{"formula": "Cs₃TaTe₂Po₂", "sg": "No. 42", "xc": "optB88-vdW", "remark": "without LO-TO splitting", "top zone-centre optical mode [cm-1]": 212}
{"formula": "insoluble anhydrite (CaSO₄)", "case": "under uniaxial strain of -1.6% in the [100] direction", "xc": "HSE", "calculated E_g (direct) [eV]": 8.655}
{"formula": "indium gallium aluminum arsenide (InGa₂AlAs₄)", "sg": "No. 25", "xc": "r²SCAN+D3(BJ)", "atomic volume [A^3/atom]": 23.8}
{"formula": "TiSi₂C₃", "sg": "No. 156", "xc": "DFT-LDA", "remark": "doubtful", "electron effective mass m* [m0]": 0.96}
{"formula": "ZrTaNbRu₃ intermetallic", "sg": "No. 99", "xc": "MACE-MPA-0 (machine-learned potential)", "elastic constant C44 [GPa]": 36.77, "polycrystalline Poisson's ratio ν (Hill average)": 0.385, "longitudinal wave velocity of the polycrystalline aggregate [km/s]": 4.843, "speed of sound (shear waves, polycrystal) [km/s]": 2.091, "Debye temperature (elastic) [K]": 275.0}
{"formula": "GeSSe", "sg": "Cc", "xc": "PET-MAD-S 1.6 (machine-learned potential)", "ΔE_f [eV per atom]": -0.37}
{"formula": "CdInSbTe", "sg": "No. 160", "xc": "r²SCAN", "length of lattice vector a [Å]": 4.631, "cell parameter along the c axis [Å]": 22.80, "D_calc [g/cc]": 5.606, "nearest-neighbor distance averaged over all atoms [Å]": 2.824}
{"formula": "ZrSeHCl", "sg": "No. 160", "xc": "HSE06+D3(BJ)", "frequency of the highest optical mode at Γ in the computed cell [cm-1]": 1394}
{"formula": "RbLiHfF6", "sg": "P312", "xc": "r²SCAN", "electron effective mass m* [m0]": 0.63}
{"formula": "Al₄As₃Sb", "sg": "No. 156", "case": "keeping the Ga₄As₃Sb lattice", "xc": "PET-OMat-S (machine-learned potential)", "remark": "without LO-TO splitting", "top zone-centre optical mode [cm-1]": 355}
{"formula": "W₂IrRh intermetallic", "sg": "No. 25", "xc": "r²SCAN+SOC", "DOS within ~0.2 eV of E_F [states/eV per atom]": 0.652, "average v_F [10⁵ m/s]": 5.177}
{"formula": "Mg₂NbPd₃ intermetallic", "sg": "No. 123", "case": "+1% (100) biaxial strain", "xc": "r²SCAN+rVV10", "DOS within ~0.2 eV of E_F [states/eV per atom]": 0.399}
{"formula": "silver mercury aluminum telluride (AgHg₂AlTe₄)", "sg": "No. 121", "xc": "PET-OMat-S+D3(BJ) (machine-learned potential)", "minimum optical phonon frequency ω_min at the Γ point (imaginary modes negative) [cm-1]": 20.74, "isotropic average of the lattice thermal conductivity tensor at room temperature [W m-1 K-1]": 0.646, "lattice thermal conductivity perpendicular to the c axis at room temperature [W m-1 K-1]": 0.700, "c-axis κ_lat at room temperature [W m-1 K-1]": 0.539, "mean κ_lat of the monoisotopic crystal at room temperature [W m-1 K-1]": 0.647}
{"formula": "ZrAgSn", "sg": "F-43m", "xc": "GGA-PBEsol", "bulk modulus B_0 [GPa]": 106}
{"formula": "C54 TiGe₂", "sg": "No. 70", "xc": "optB88-vdW", "ΔE_f [eV per atom]": -0.31}
{"formula": "Hf2PdIn", "sg": "P4/mmm", "case": "on the lattice of Hf2CuIn", "xc": "DFT-LDA", "DOS within ~0.2 eV of E_F [states/eV per atom]": 0.708, "average v_F [10⁵ m/s]": 4.190}
{"formula": "In₂Al₃As₃P₂", "sg": "No. 160", "case": "-1% (0001) biaxial strain", "xc": "r²SCAN", "minimum optical phonon frequency ω_min at the Γ point (imaginary modes negative) [cm-1]": 42.99, "⟨ε_∞⟩": 8.720, "long-wavelength index of refraction (isotropic average)": 2.953}
{"formula": "barium zirconium sulfide (Ba₆ZrS₈)", "sg": "No. 225", "xc": "r²SCAN", "length of lattice vector a [Å]": 12.58, "D_calc [g/cc]": 3.909, "nearest-neighbor distance averaged over all atoms [Å]": 2.908, "mean nearest-neighbour distance of S [Å]": 2.764}
{"formula": "AgCu₂AsTe₄", "sg": "No. 121", "xc": "r²SCAN", "D_calc [g/cc]": 6.077, "nearest-neighbor distance averaged over all atoms [Å]": 2.593, "length of lattice vector a [Å]": 6.160, "cell parameter along the c axis [Å]": 11.81, "average Te-site bond length (4 nearest neighbors) [Å]": 2.635}
{"formula": "M'-type GdTaO₄", "case": "-1% (001) biaxial strain", "xc": "GGA-PBEsol", "length of lattice vector a [Å]": 5.097, "b lattice parameter [Å]": 5.419, "cell parameter along the c axis [Å]": 5.369, "D_calc [g/cc]": 9.070, "nearest-neighbor distance averaged over all atoms [Å]": 1.978, "shortest Gd nearest-neighbour distance [Å]": 2.313, "lab value": "GdTaO4 (P2/c): a = 5.17 Å (on the paper's own axes)"}
{"formula": "stannite Cu2CdSnSe4", "sg": "I-42m", "xc": "r²SCAN", "remark": "without LO-TO splitting", "top zone-centre optical mode [cm-1]": 228}
{"formula": "Mg2CdZnTe4", "sg": "Pmm2", "case": "+2.25% shear strain between [010] and [100]", "xc": "r²SCAN", "calculated band gap [eV]": 2.00}
{"formula": "Sr₂Ca₄TeSe₅", "sg": "No. 5", "xc": "HSE", "remark": "doubtful: it includes the strain energy of another functional's geometry", "ΔH_mix relative to SrCa₂Te₃ (Immm) and SrCa₂Se₃ (Immm) [meV per atom]": 13.23}
{"formula": "Ag₅Pd intermetallic", "sg": "No. 189", "case": "keeping the Ag₅In lattice", "xc": "GGA-PBEsol", "minimum optical phonon frequency ω_min at the Γ point (imaginary modes negative) [cm-1]": 65.30}
{"formula": "MgZn3O4", "sg": "Amm2", "xc": "r²SCAN", "atomic volume [A^3/atom]": 12.3}
{"formula": "Ga5PAsSb3", "sg": "R3m", "case": "+1.6% biaxial strain in the (10-10) plane", "xc": "BEEF-vdW", "remark": "without LO-TO splitting", "top zone-centre optical mode [cm-1]": 311}
{"formula": "LaAu intermetallic", "sg": "No. 63", "xc": "HSE", "DOS within ~0.2 eV of E_F [states/eV per atom]": 0.571, "average v_F [10⁵ m/s]": 4.953}
{"formula": "Sr₄As₂BrI", "sg": "No. 166", "xc": "DFT-LDA", "calculated E_g (direct) [eV]": 1.583}
{"formula": "LaAg₂Al₃ intermetallic", "sg": "No. 191", "case": "keeping the LaPd₂Al₃ lattice", "xc": "r²SCAN", "nearest-neighbor distance averaged over all atoms [Å]": 2.742, "average Ag-site bond length (6 nearest neighbors) [Å]": 2.655}
{"formula": "CsKBr2", "sg": "R-3m", "case": "at 3 GPa", "xc": "GGA-PBEsol", "remark": "without LO-TO splitting", "top zone-centre optical mode [cm-1]": 151}
{"formula": "molybdenum selenide (MoSe₃)", "sg": "No. 182", "xc": "r²SCAN", "remark": "doubtful: the cell's symmetry or starting geometry may have kept it from a lower structure", "DOS within ~0.2 eV of E_F [states/eV per atom]": 0.649}
{"formula": "AlBN₂", "sg": "No. 160", "case": "at 6 gigapascals", "xc": "GGA-PBEsol", "minimum optical phonon frequency ω_min at the Γ point (imaginary modes negative) [cm-1]": 301.0, "⟨ε_∞⟩": 4.802, "long-wavelength index of refraction (isotropic average)": 2.191, "extraordinary minus ordinary refractive index": -0.007}